First-principles data

Crystal; Symmetry; System; experiment; Theory; Remark; Result
Ti3Co4Al; P4/mmm; Zn dopant on an Al site, sublattice concentration 1/4; -; r2SCAN; -; "cell length a 4.172 Å; unit-cell parameter c 5.897 Å; average distance from the dopant site to its 8 nearest neighbors 2.590 Å; relative change in mean atomic volume -0.238 %"
Rb2PbSnF6; R3; -; -; PBEsol; -; "cell length a 6.807 Å; unit-cell parameter c 15.10 Å"
BaCuN; P42/mmc; Mg substituting for Cu, 1 in 8; -; r2SCAN; -; "cell length a 3.813 Å; unit-cell parameter c 8.203 Å; average distance from the dopant site to its 2 nearest neighbors 1.974 Å; relative change in mean atomic volume 1.964 %"
Sr2AuGa4Ge3; P-4m2; Cd dopant on an Au site, sublattice concentration 1/4; -; r2SCAN; -; "cell length a 4.646 Å; unit-cell parameter c 10.13 Å; average distance from the dopant site to its 4 nearest neighbors 2.732 Å; relative change in mean atomic volume 0.648 %"
Gd2CuO4; Cmce; -; -; PBEsol; -; "cell length a 11.85 Å; unit cell dimension b 5.453 Å; unit-cell parameter c 5.452 Å"
Co3NiCu3; Fmm2; -; -; PBEsol; -; "cell length a 3.508 Å; unit cell dimension b 3.509 Å; unit-cell parameter c 24.55 Å; volumetric mass density 9.367 g/cm³; average nearest-neighbour interatomic distance 2.431 Å; avg. distance from Co to its 12 NNs 2.462 Å"
Co4Pt5Ni4; P-1; -; -; PBEsol; -; "cell length a 3.655 Å; unit cell dimension b 6.888 Å; unit-cell parameter c 6.889 Å"
Sr2ScTaO6; C2/m; Mo dopant on a Ta site, sublattice concentration 1/4; -; HSE06; -; "cell length a 9.817 Å; unit cell dimension b 5.695 Å; unit-cell parameter c 5.717 Å; average distance from the dopant site to its 6 nearest neighbors 1.961 Å; relative change in mean atomic volume -0.450 %"
Ti8C4N3O; R-3m; B dopant on a C site (site 1 of 2), sublattice concentration 1/8; -; r2SCAN; -; "cell length a 6.060 Å; unit-cell parameter c 14.94 Å; average distance from the dopant site to its 6 nearest neighbors 2.125 Å; relative change in mean atomic volume 0.672 %"
Pb3TiSn2O9; P3m1; -; -; r2SCAN; -; "cell length a 5.722 Å; unit-cell parameter c 7.061 Å"
BaPt2Zn4; P42/mnm; Ir dopant on a Pt site, sublattice concentration 1/8; -; r2SCAN; -; "cell length a 7.951 Å; unit-cell parameter c 4.080 Å; average distance from the dopant site to its 6 nearest neighbors 2.590 Å; relative change in mean atomic volume -0.295 %"
TiMn2Sb; Fm-3m; -; -; r2SCAN; doubtful; cell length a 6.358 Å
L12-ordered CrPt3; -; Pd dopant on a Pt site, sublattice concentration 1/24; -; r2SCAN; -; "cell length a 3.893 Å; average distance from the dopant site to its 12 nearest neighbors 2.753 Å; relative change in mean atomic volume -0.049 %"
Li4TeO5; P-1; -; a = 5.098, b = 5.175, c = 7.749 Å (on the paper's own axes); r2SCAN; -; "cell length a 5.100 Å; unit cell dimension b 5.161 Å; unit-cell parameter c 7.749 Å"
GeF2; P212121; -; a = 4.682, b = 5.158, c = 8.312 Å (diffraction, on the paper's own axes); r2SCAN+rVV10; doubtful; "cell length a 4.457 Å; unit-cell parameter c 8.020 Å"
LiFeSiO4; Pc; Zn dopant on a Li site, sublattice concentration 1/4; -; r2SCAN; -; "cell length a 5.004 Å; unit cell dimension b 5.514 Å; unit-cell parameter c 7.826 Å; average distance from the dopant site to its 4 nearest neighbors 1.955 Å; relative change in mean atomic volume 1.315 %"
MgMnPt2; P4/mmm; Fe dopant on a Mn site, sublattice concentration 1/8; -; PBEsol; not the ground state; "cell length a 4.093 Å; unit-cell parameter c 3.524 Å; average distance from the dopant site to its 12 nearest neighbors 2.751 Å; relative change in mean atomic volume -0.304 %"
Pd6Au5Zn; Immm; Pt dopant on an Au site (site 2 of 3), Pt doping level: 4%; -; PBEsol; -; "cell length a 4.025 Å; unit cell dimension b 7.599 Å; unit-cell parameter c 12.08 Å; average distance from the dopant site to its 12 nearest neighbors 2.793 Å; relative change in mean atomic volume -0.352 %"
WAl5; P6322; In dopant on a W site, sublattice concentration 1/8; -; r2SCAN; -; "cell length a 4.886 Å; unit-cell parameter c 8.941 Å; average distance from the dopant site to its 12 nearest neighbors 2.895 Å; relative change in mean atomic volume 1.956 %"
Ga4AlP4Sb; Cm; -; -; r2SCAN; -; "cell length a 13.10 Å; unit cell dimension b 3.952 Å; unit-cell parameter c 9.691 Å"
AgCuIn4; Fmmm; Pd substituting for Cu, 1 in 4; -; r2SCAN; -; "cell length a 9.481 Å; unit cell dimension b 9.528 Å; unit-cell parameter c 11.31 Å; average distance from the dopant site to its 10 nearest neighbors 2.848 Å; relative change in mean atomic volume 0.491 %"
moissanite-6H (SiC); -; Cd dopant on a Si site (site 3 of 3), sublattice concentration 1/24; -; r2SCAN; -; "cell length a 3.091 Å; unit-cell parameter c 15.28 Å; average distance from the dopant site to its 4 nearest neighbors 2.163 Å; relative change in mean atomic volume 2.031 %"
Gd3SbO3; C2/m; Ba dopant on a Gd site (site 2 of 3), Ba doping level: 16.7%; -; PBEsol; not the ground state; "cell length a 13.49 Å; unit cell dimension b 3.774 Å; unit-cell parameter c 12.14 Å; average distance from the dopant site to its 4 nearest neighbors 2.667 Å; relative change in mean atomic volume 5.868 %"
Zr6CN5; C2/m; As dopant on a N site (site 2 of 3), As doping level: 20%; -; r2SCAN; -; "cell length a 5.835 Å; unit cell dimension b 10.16 Å; unit-cell parameter c 5.860 Å; average distance from the dopant site to its 6 nearest neighbors 2.586 Å; relative change in mean atomic volume 11.37 %"
Pt2S2SeTe; P3m1; -; -; r2SCAN+D3(BJ); -; "cell length a 3.709 Å; unit-cell parameter c 20.99 Å"
In8PAs7; Pmm2; C dopant on an As site (site 5 of 5), sublattice concentration 1/14; -; r2SCAN; -; "cell length a 4.246 Å; unit cell dimension b 8.468 Å; unit-cell parameter c 12.10 Å; average distance from the dopant site to its 4 nearest neighbors 2.234 Å; relative change in mean atomic volume -3.377 %"
Sc2AsSb; P63/mmc; -; -; r2SCAN; -; "cell length a 3.997 Å; unit-cell parameter c 13.31 Å"
YCuOSe; P4/nmm; -; a = 3.881, c = 8.743 Å; r2SCAN; -; "cell length a 3.871 Å; unit-cell parameter c 8.739 Å"
TaPd2; Immm; Sn dopant on a Pd site, sublattice concentration 1/18; -; r2SCAN; -; "cell length a 2.845 Å; unit cell dimension b 3.928 Å; unit-cell parameter c 8.454 Å; average distance from the dopant site to its 12 nearest neighbors 2.858 Å; relative change in mean atomic volume 1.359 %"
Fe7Co; Fmmm; Au substituting for Co, 1 in 4; -; PBEsol; doubtful; "cell length a 4.865 Å; unit cell dimension b 7.022 Å; unit-cell parameter c 9.744 Å; average distance from the dopant site to its 12 nearest neighbors 2.543 Å; relative change in mean atomic volume 2.799 %"
PbSnO3; C2/c; -; -; HSE06; -; "cell length a 9.941 Å; unit cell dimension b 5.772 Å; unit-cell parameter c 9.979 Å"
La2Mn3ZnGe4; P-4m2; -; -; PBEsol; -; "cell length a 4.079 Å; unit-cell parameter c 10.81 Å"